Calculated properties

[DFT (PBE)] B2 caesium bromide: VRH shear modulus G = 6.61 GPa, E_VRH = 16.82 GPa, elastic stiffness c11 = 26.86 GPa, elastic stiffness c12 = 5.02 GPa, elastic stiffness c44 = 4.67 GPa; vs measured: shear modulus = 8.8 GPa (cubic, 293 K, polycrystal average from single-crystal data), Young's modulus = 22.39 GPa (CsCl structure, polycrystal, 298 K, Voigt-Reuss-Hill average of single-crystal constants, from single-crystal elastic constants), C11 = 30 GPa (single crystal, 298 K, adiabatic), C12 = 8.07 GPa (CsCl type, single crystal, 298 K, adiabatic), C44 = 7.5 GPa (CsCl structure, single crystal, 298 K, adiabatic, ultrasonic)
[PET-OMAD-S (machine-learned potential)] B2 nickel monoaluminide: VRH shear modulus G = 61.54 GPa, E_VRH = 163.1 GPa, elastic stiffness c11 = 187.7 GPa, elastic stiffness c12 = 139.6 GPa, elastic stiffness c44 = 113.2 GPa, highest Γ-point phonon frequency of the simulation cell = 332.1 cm^-1; vs measured: shear modulus = 76 GPa, Young's modulus = 206 GPa (B2), C11 = 212 GPa, C12 = 135.4 GPa (single crystal), C44 = 113 GPa (β2 (CsCl type), single crystal, 298 K)
[PET-OMAD-S (machine-learned potential)] AlNaSi (space group No. 129): VRH shear modulus G = 21.56 GPa, E_VRH = 54.51 GPa, elastic stiffness c11 = 77.44 GPa, elastic stiffness c12 = 34.62 GPa, elastic stiffness c13 = 19.06 GPa, elastic stiffness c33 = 55.57 GPa
[EAM (force field)] Ta3Mo (space group P4/mmm): VRH shear modulus G = 75.90 GPa, E_VRH = 202.6 GPa, elastic stiffness c11 = 316.5 GPa, elastic stiffness c12 = 130.6 GPa, elastic stiffness c13 = 167.2 GPa, elastic stiffness c33 = 273.5 GPa
[PET-OMAD-S (machine-learned potential)] HfZr₂CN₂ (space group No. 139): VRH shear modulus G = 147.4 GPa, E_VRH = 366.3 GPa, elastic stiffness c11 = 429.1 GPa, elastic stiffness c12 = 191.4 GPa, elastic stiffness c13 = 97.60 GPa, elastic stiffness c33 = 502.2 GPa
[DFT (LDA)] B1 caesium fluoride: VRH shear modulus G = 12.32 GPa, E_VRH = 33.02 GPa, elastic stiffness c11 = 69.29 GPa, elastic stiffness c12 = 16.96 GPa, elastic stiffness c44 = 7.04 GPa; vs measured: shear modulus = 9.61 GPa (NaCl structure, polycrystal, 298 K, Voigt-Reuss-Hill average of single-crystal constants, from single-crystal elastic constants), Young's modulus = 25.41 GPa (NaCl structure, polycrystal, 298 K, Voigt-Reuss-Hill average of single-crystal constants, from single-crystal elastic constants), C11 = 44.06 GPa (NaCl structure, single crystal, 298 K, adiabatic, ultrasonic), C12 = 13.8 GPa (NaCl structure), C44 = 7.75 GPa (300 K)
[PET-OMAD-S (machine-learned potential)] fcc hafnium metal: VRH shear modulus G = 29.96 GPa, E_VRH = 82.40 GPa, elastic stiffness c11 = 124.7 GPa, elastic stiffness c12 = 102.7 GPa, elastic stiffness c44 = 56.90 GPa, Voigt-Reuss-Hill Poisson ratio ν_VRH = 0.375; vs measured: Hf (hcp, P63/mmc): shear modulus = 55.8 GPa, Poisson's ratio = 0.26; Hf (hexagonal, P63/mmc): Young's modulus = 138 GPa (298 K)
[PET-OMAD-S (machine-learned potential)] half-Heusler ZrNiSn (space group F-43m): VRH shear modulus G = 69.66 GPa, E_VRH = 176.3 GPa, elastic stiffness c11 = 238.1 GPa, elastic stiffness c12 = 69.01 GPa, elastic stiffness c44 = 61.19 GPa, highest Γ-point phonon frequency of the simulation cell = 231.8 cm^-1; vs measured: shear modulus = 75.1 GPa (half-Heusler, isotropic polycrystal, printed as c44, RUS), Young's modulus = 214 GPa (half-Heusler, polycrystal, PECS sintered, RUS)
[PET-OMAD-S (machine-learned potential)] InCu₂Au (space group No. 164): VRH shear modulus G = 24.13 GPa, E_VRH = 67.59 GPa, elastic stiffness c11 = 129.8 GPa, elastic stiffness c12 = 99.48 GPa, elastic stiffness c13 = 99.84 GPa, elastic stiffness c33 = 174.7 GPa
[MACE-MPA-0 (machine-learned potential)] InI (space group P63/mmc), on the lattice of LaI: VRH shear modulus G = 10.71 GPa, E_VRH = 28.24 GPa, elastic stiffness c11 = 28.16 GPa, elastic stiffness c12 = 17.55 GPa, elastic stiffness c13 = 24.56 GPa, elastic stiffness c33 = 70.50 GPa
[PET-OMAD-S (machine-learned potential)] antifluorite dimagnesium silicide: VRH shear modulus G = 40.96 GPa, E_VRH = 97.18 GPa, elastic stiffness c11 = 107.3 GPa, elastic stiffness c12 = 23.81 GPa, elastic stiffness c44 = 40.43 GPa, Voigt-Reuss-Hill Poisson ratio ν_VRH = 0.186; vs measured: shear modulus = 47.6 GPa (single crystal, isotropic average of measured single-crystal elastic constants), Young's modulus = 120 GPa (antifluorite), C11 = 121 GPa (single crystal, 298 K, adiabatic), C12 = 22 GPa, C44 = 46.4 GPa, Poisson's ratio = 0.18
[DFT (PBEsol)] ordered Zn₀.₂₅Hg₀.₇₅S (space group No. 215): VRH shear modulus G = 19.03 GPa, E_VRH = 51.95 GPa, highest Γ-point phonon frequency of the simulation cell = 291.1 cm^-1, ΔE_mix vs. F4̄3m ZnS and F4̄3m HgS = 12.37 meV per atom, Voigt-Reuss-Hill Poisson ratio ν_VRH = 0.365, speed of sound (longitudinal, polycrystalline) = 3.590 km s⁻¹
[PET-OMAD-S (machine-learned potential)] scheelite-type barium molybdate(VI) (space group No. 88): VRH shear modulus G = 23.93 GPa, E_VRH = 63.34 GPa, elastic stiffness c11 = 91.92 GPa, elastic stiffness c12 = 53.74 GPa, elastic stiffness c13 = 42.78 GPa, elastic stiffness c33 = 79.53 GPa
[PET-OMAD-S (machine-learned potential)] zinc-blende gallium monoarsenide: VRH shear modulus G = 37.47 GPa, E_VRH = 93.97 GPa, elastic stiffness c11 = 96.98 GPa, elastic stiffness c12 = 46.94 GPa, elastic stiffness c44 = 49.12 GPa, highest Γ-point phonon frequency of the simulation cell = 255.1 cm^-1; vs measured: shear modulus = 46.6 GPa, Young's modulus = 117 GPa, C11 = 118 GPa (cubic, single crystal, 298 K), C12 = 56.6 GPa (298 K), C44 = 59.5 GPa (298 K)